Within r2SCAN, Zn2Ge2As3P in C2 is found to have a volume of 21.8 Å^3/atom.

Fe7GaAl4 in #8 was studied in r2SCAN (remark: the magnetic order is undecided), where its maximum on-site magnetic moment equals 2.80 μ_B, its saturation magnetic polarisation J_s equals 0.00 T, its magnitude of the spin polarisation of the Fermi-level density of states equals 0.00 % and its energy advantage of parallel spin alignment over the best alternative arrangement equals -2 meV per magnetic atom.

The (001) surface plane of Ag2CdSiSeS3 in #8 was studied in r2SCAN, where its surface energy equals 0.32 J m-2.

Within HSE06, CuInAl4S8 in #160 is found to have a calculated E_g (direct) of 2.02 eV.

thiospinel CuIr2S4 in Fd-3m was studied in G0W0@r²SCAN, where its G0W0 quasiparticle lifetime of electrons 2 eV above the Fermi level equals 9.9 fs, its G₀W₀ IMFP for 2 eV electrons equals 4.0 nm, its G₀W₀ IMFP for 5 eV electrons equals 2.57 nm, its G0W0 quasiparticle lifetime of holes 2 eV below the Fermi level equals 1.8 fs and its hole λ_inel (2 eV, G₀W₀) equals 0.2 nm.

NiAl2O4 in Imma was studied in r²SCAN+U, where its modulus of rigidity equals 82 GPa and its Young's modulus of elasticity equals 218 GPa.

Within r²SCAN+rVV10, CaAl2O4 in P21/m is found to have a bulk modulus B of 173 GPa.

Within r²SCAN+D4, ZrBi in #63 is found to have a total magnetic moment per atom of 0.00 μB per atom.

Within r²SCAN+rVV10, Na2Pt(OH)6 in #148 is found to have a volume of 8.7 Å^3/atom. When Na2Pt(OH)6 (P-3) is measured, the volume is 9.33 Å³/atom (diffraction).

CuTiPS5 in #2 was studied in r2SCAN, where its crystallographic density D_x equals 2.85 g/cm3, its energy relative to competing phases equals -28 meV/atom and its E_coh per atom equals 4.13 eV per atom.

Within r²SCANh, of the electrons alone, at long wavelengths, Sm3CuGeS7 in P63 is found to have a Δn of 0.051 and a real part of the refractive index of 2.586.

Within r2SCAN, CuCd2InSe4 in #121 is found to have a r2SCAN-BTE phonon thermal conductivity at 300 K, maximised over all directions of 6.02 W/m-K.

Al2GeO4F2 in #62 was studied in HSE06, where its calculated E_g equals 6.48 eV.

Within r²SCAN+U, RbMgNiF6 in #74 is found to have a volume of 14.2 Å^3/atom.

Y5As4S in #71 was studied in linear response in r²SCAN, where its λ_e-ph equals 0.17.

Within r²SCAN+rVV10, In2Sn3Sb2 in Pnnm is found to have an enthalpy of formation of 0.13 eV per atom.